DFT results

* C1 Si1 (space group Pm, monoclinic): GFN1-xTB (tight binding) volume 11.7 Å³/atom; vs experimental value: C1 Si1 (51-layer polytype, R3m): volume = 10.34 Å³/atom (diffraction)
* S1 Se1 Zr1 (space group P3m1, trigonal), isolated sheet, 1 layer: HSE06@PBE ionization energy 6.32 eV
* hafnium titanium vanadium oxide (HfTiV₂O₈) (space group P1, triclinic): DFT (PBEsol) formation energy -2.83 eV/atom
* HfSn2Te3Se3, sheet: DFT (PBEsol) formation energy -0.45 eV/atom
* BaSr2Ti3O9 (space group P-3m1), neutral O vacancy (site 2 of 2), 30-atom cell: PW91 (remark: doubtful) net spin moment of the cell 0.441 μB, largest spin moment on one atom 0.106 μB
* Ba2Li2CS (space group P-6m2), (11-20) surface, 8.3 Å film: PBE0@PBE calculated smallest direct gap 1.009 eV
* As2 Ga3 In3 P4 (space group Cm, monoclinic): GFN1-xTB (tight binding) bulk modulus 67 GPa
* NiCuAl₂ intermetallic (space group P4/mmm, tetragonal), (110) surface, 4.1 Å film: DFT (LDA) work function 4.84 eV
* TiCrC2 (space group R-3m), (11-20) surface, 8.8 Å film: DFT (LDA) (remark: doubtful: it includes the strain energy of another functional's geometry) surface energy 3.39 J/m2
* alpha-quartz GeO2 (space group P3121), (0001) surface, 9.4 Å film: HSE06@PBE ionization energy 9.51 eV
* LaIrSi3 (space group I4mm), (100) surface, 6.4 Å film: DFT (PBEsol) density of states within about 0.2 eV of the Fermi level 0.404 states/eV per atom
* L12 ZnPt₃: DFT (PBE) density of states within about 0.2 eV of the Fermi level 0.985 states/eV per atom, mean Fermi velocity 3.791 10⁵ m/s
* Ga2Al3PAs4 (space group I-4m2): PET-MAD-S 1.6 (machine-learned potential) elastic constant C44 53.52 GPa
* Ag3 P1 S4 (space group Pmn2₁, orthorhombic), (100) surface, 11.3 Å film: DFT (PBE) (remark: doubtful: it includes the strain energy of another functional's geometry) surface energy 0.22 J/m2
* Cl2 Hf1 N2 Ti1 (space group P2₁/m, monoclinic): PBE+D3(BJ) calculated band gap 1.10 eV
* C1 Mo2 N2 Nb1 (space group P-6m2, hexagonal), Cᵢ⁰ center, 24-atom cell: DFT (PBEsol) largest shift of a host atom 0.718 Å
* FeB-type TiSi (space group Pnma), (001) surface, 12.4 Å film: DFT (PBEsol) surface energy 2.72 J/m2
* aluminum indium phosphide (AlIn₃P₄) (space group P-43m, cubic): DFT (PBE) energy of mixing from AlP and InP in the F-43m structure 10.90 meV/atom
* Br2 Cs1 I1 Pb1 (space group P4/mmm, tetragonal): DFT (r2SCAN) mean electron effective mass 0.19 m_e
* Bi1 Sb1 Te3, As_Te center (next to 2 Bi and 4 Sb) in a sheet, 16.7% As: DFT (PBE) calculated widest gap near the Fermi level 0.520 eV, calculated gap between filled and empty levels 0.000 eV
* Ge1 O16 Si4 Sn2 Zr1 (space group Fmmm, orthorhombic): DFT (PBEsol) formation energy -2.28 eV/atom
* tungsten titanium silicide (WTiSi₂) (space group P-6m2, hexagonal), (010) surface, 8.9 Å film: DFT (r2SCAN) (remark: doubtful: it includes the strain energy of another functional's geometry) surface energy 2.15 J/m2
* indium aluminum gallium nitride (In₂AlGaN₄) (space group Pm, monoclinic): DFT (PBE) volume 13.5 Å³/atom
* lanthanum yttrium oxide (La₃YO₆) (space group P3m1, trigonal), V_O⁰ center (site 5 of 6), 30-atom cell: DFT (PBE) calculated widest gap near the Fermi level 2.876 eV, calculated gap between filled and empty levels 0.871 eV